First-principles data

We ran PET-MAD-S 1.6 (machine-learned potential) on ordered Cs₀.₅Rb₀.₅H [#123] and found that its volume is 25.7 Å^3/atom.
When ordered Hf₀.₇₅Zr₀.₂₅S₂ [#166] (+2.4% uniaxial deformation along [11̄00]) is calculated with SCAN0, the calculated direct band gap is 2.727 eV.
When Cu5Pd [P4/mmm] is calculated with DFT (PBEsol), the volume is 11.9 Å^3/atom.
We ran MVS on SO₄ [#15] and found that its max. atomic spin moment m_s is 0.459 μB.
We ran HSE06+D3(BJ) on C2Cl4N3Sb [Cmcm] and found that its calculated direct band gap is 2.662 eV.
When HfMnCoPt [#47] is calculated with GAM, the M_orb for the most magnetic atomic species is 0.011 μB.
We ran DFT-LDA on ordered Mg₀.₅Cd₀.₅Se [#122] and found that its volume is 26.2 Å^3/atom.
We ran hybrid DFT (HSE06) on MgCuAgI₄ [#39] and found that its configurational energy (I4̄ ordering taken as zero) is 1.930 meV/atom.
When ordered In₀.₇₅Al₀.₂₅P₀.₇₅As₀.₂₅ [#25] is calculated with hybrid DFT (HSE06), the calculated direct band gap is 1.609 eV.
We ran hybrid DFT (HSE06) on Ba₅As₃ [#193] ((0001) biaxial strain, ε = +4.5%) and found that its density of states within about 0.4 eV of the Fermi energy is 0.344 states/eV per atom.
When ZrTaVMoS₈ [#25] is calculated with r2SCAN+D3(BJ), the volume is 19.3 Å^3/atom.
We ran DFT (r2SCAN) on MgCu₂WN₄ [#121] and found that its unit cell dimension a is 4.636 Å, its cell length c is 8.923 Å, its mass density is 6.776 g/cm3, its nearest-neighbor distance averaged over all atoms is 1.932 Å, its minimum distance from N to its nearest neighbors is 1.879 Å and its first-shell N bond distance (max.) is 2.064 Å.
When Li2MgZrSeS3 [Pm] is calculated with DFT (r2SCAN), the Θ_D (elastic) is 400.9 K.
When C₅Cl₃MnO₅Sn [#14] is calculated with hybrid DFT (HSE06), the CBM effective mass is 1.72 m_e.
When Fe₆BSi₂ [#189] ((0001) biaxial strain, ε = +1.5%) is calculated with DFT (PBEsol), the net magnetization is 1.33 μB/atom.
When Ga₅AgSeS₇ [#160] is calculated with DFT (r2SCAN), the formation energy per atom is -0.63 eV/atom.
We ran DFT (PBEsol) on Fe₄Ni₅Pt [#38] and found that its density of states within about 0.2 eV of the Fermi energy is 0.733 states/eV per atom, its spin polarization P close to the Fermi level is -38.81 % and its max. atomic spin moment m_s is 2.670 μB.
When Sc₃S [#63] (-3% uniaxial deformation along [010]) is calculated with MACE-MPA-0 (machine-learned potential), the E_strain is 3.690 meV/atom and the tension-positive uniaxial stress is -2.064 GPa.
In the lab, unstrained Y2SiO5 (C2/c) shows an optical gap of 6.69 eV (8 K). When X2-Y₂SiO₅ ((001) biaxial strain, ε = +1%) is calculated with hybrid DFT (HSE06), the calculated direct band gap is 6.444 eV.
We ran PBEsol+D3(BJ) on Zn₂GeTe₄ [#121] (remark: doubtful: it includes the strain energy of another functional's geometry) and found that its formation energy per atom is -0.12 eV/atom.
When LaPdPtGe₂ [#5] is calculated with PBEsol+DMFT, the largest lasting magnetic moment of any d shell in the paramagnetic regime is 0.011 μB, the largest equal-time local magnetic moment of any d shell is 0.742 μB and the QP mass enhancement is 1.006.
When Pb₂CGe [#160] is calculated with DFT (r2SCAN), the volume is 25.2 Å^3/atom.
When NaRb₂Ag₃BiSb [#160] is calculated with DFT (r2SCAN), the formation energy per atom is -0.28 eV/atom.
We ran TASK on CsRbMgCrH₆ [#156] (opposite spins on successive (0001) layers) and found that its max. atomic spin moment m_s is 2.138 μB.
We ran hybrid DFT (HSE06) on Mo₂CrTaN₄ [#164] and found that its bulk modulus B is 351 GPa.
We ran hybrid DFT (HSE06) on Ca₂MgHg₄Ga₃ [#115] (in the Ca₂MgAu₄Ga₃ lattice) and found that its density of states within about 0.2 eV of the Fermi energy is 0.336 states/eV per atom.
When Pb₃ZrTi₂O₉ [#123] (under 1.5 GPa) is calculated with DFT-LDA, the calculated direct band gap is 1.559 eV.
We ran hybrid DFT (HSE06) on HfCuGa2 [Cmcm] and found that its volume is 15.9 Å^3/atom.
When Hf₂Co₂Pt [#127] is calculated with DFT (PBEsol), the formation energy per atom is -0.61 eV/atom.
We ran vdW-DF-cx on Ag₂CoSiTe₄ [#121] and found that its net magnetization is 0.36 μB/atom.
When Hg2Cd5S7 [I-4m2] (on the lattice of Hg2Zn5S7) is calculated with DFT (PBEsol), the calculated direct band gap is 0.653 eV.
We ran PBEsol+DMFT on Nb₆AlAu [#200] and found that its largest lasting magnetic moment of any d shell in the paramagnetic regime is 0.212 μB, its largest equal-time local magnetic moment of any d shell is 1.753 μB and its QP mass enhancement is 1.164.